1. intermetallic MnPt5Co6 (space group Cmmm): r²SCAN (remark: doubtful: it includes the strain energy of another functional's geometry) ΔH_f -0.14 eV atom⁻¹
2. intermetallic TaNbRu2Co2 (space group Imm2): OFR2 (remark: doubtful: it includes the strain energy of another functional's geometry) ΔH_f -0.12 eV atom⁻¹
3. CoPt2Ni3Si6 (space group P4mm): M06-SX calculated energy gap 0.00 eV
4. zinc metastannate (ZnSnO3) (space group I4/mcm): GGA-PBEsol volume per atom 11.8 Å3/atom
5. uranium gold arsenide (UAuAs2) (space group P4/nmm): PET-OMat-S (machine-learned potential) ΔH_f -0.45 eV atom⁻¹
6. Fe3O4 (space group Cmcm): r²SCAN (remark: not the ground state) unit-cell parameter a 2.869 angstrom, b lattice parameter 9.676 angstrom, c lattice constant 9.855 angstrom, volumetric mass density 5.622 g cm⁻³, average nearest-neighbor distance 2.027 angstrom, minimum distance from Fe to its nearest neighbors 1.990 angstrom [measured: Fe3O4 (magnetite, Fd-3m): density = 5.175 g/cm³ (specific gravity)]
7. strontium molybdenum sulfide (SrMoS4) (space group I41/amd), +4.5% equibiaxial strain in (001): vdW-DF-cx harmonic mean of the directional hole effective masses 2.071 mₑ
8. BaAgCu2 (space group R-3m): r²SCAN+SOC ΔH_f -0.05 eV atom⁻¹
9. C5FeO5 (space group C2/c): r²SCAN+D3(BJ) (remark: without LO-TO splitting) highest-frequency Γ mode without LO–TO splitting 2160 cm⁻¹ [measured: highest zone-centre phonon = 2116 cm⁻¹ (120 K, Raman spectroscopy)]
10. β-MgMoO4 (space group C2/m), -0.75% biaxial strain in the (001) plane: HSE calculated energy gap 5.34 eV [measured: unstrained MgMoO4 (C2/m): band gap = 4.97 eV (single crystal, optical absorption edge)]
11. Rh2RuAl4 (space group R3m), +2% biaxial strain in the (0001) plane: GGA-PBEsol (remark: doubtful: the average over energy may be far from the value at the Fermi level itself, and can even change the other way) density of states within about 0.2 eV of the Fermi energy 0.699 states/eV per atom
12. lithium strontium silver phosphide (LiSr2AgP2) (space group Pmma): HSE (remark: doubtful: it includes the strain energy of another functional's geometry) relative energy E_rel (reference: P-6m2 ordering) -1.328 meV per atom
13. La4SnAsTe2 (space group P2/m): GGA-PBEsol density of states within about 0.2 eV of the Fermi energy 0.370 states/eV per atom, Hill shear modulus 31.97 GPa, Young's modulus (Voigt–Reuss–Hill average) 81.32 GPa, Poisson's ratio (Voigt–Reuss–Hill average) 0.272, polycrystalline P-wave velocity 3.963 km/s, shear sound speed (polycrystalline) 2.219 km/s
14. InAl5P2As4 (space group P3m1): MS1 CBM effective mass 0.35 mₑ
15. stannous oxide (SnO) (space group Pmn21), ε_biax = -1.5% in the (100) plane, all other strains zero: RS-DDH calculated energy gap 2.01 eV [measured: unstrained SnO (P4/nmm): band gap = 0.7 eV (indirect, approximate)]
16. cesium beryllium antimonide (CsBe4Sb3) (space group P4/mmm): GGA-PBEsol lowest optical-branch frequency at the BZ center (negative for an imaginary mode) -87.42 cm⁻¹
17. cesium mercury thallium chloride (CsHgTlCl6) (space group P312), under uniaxial strain of +3% in the [11-20] direction, other dimensions fixed: HSE average nearest-neighbor distance 2.718 angstrom, minimum distance from Hg to its nearest neighbors 2.656 angstrom, longest Hg–X distance (X = first-shell neighbor) 2.777 angstrom
18. intermetallic Mn2FePb3 (space group Cmmm): r²SCAN (remark: doubtful) bulk modulus B 55 GPa
19. C7H7BrN2S (space group P-1): DD-RSH-CAM calculated min. direct gap 6.118 eV
20. vanadium platinum telluride (VPtTe4) (space group P2/m): rev-vdW-DF2 density of states within about 0.2 eV of the Fermi energy 0.616 states/eV per atom, spin polarisation near the Fermi level 47.87 %, largest atomic spin magnetic moment 1.577 μB
21. yttrium lutetium scandium oxide (YLuSc2O6) (space group P-3m1): HSE volume per atom 13.4 Å3/atom
22. hafnium zirconium selenide (HfZr3Se12) (space group Cm), uniaxially strained by +3% along [010]: TASK calculated min. direct gap 1.392 eV
23. Ac2NOCl (space group P3m1): GGA-PBEsol Hill shear modulus 29.02 GPa, Young's modulus (Voigt–Reuss–Hill average) 75.82 GPa, C11 126.6 GPa, C12 73.67 GPa, C13 37.74 GPa
24. RuIr (space group P-3m1): rev-vdW-DF2 mean magnitude of the group velocity on the Fermi surface 5.151 10⁵ m/s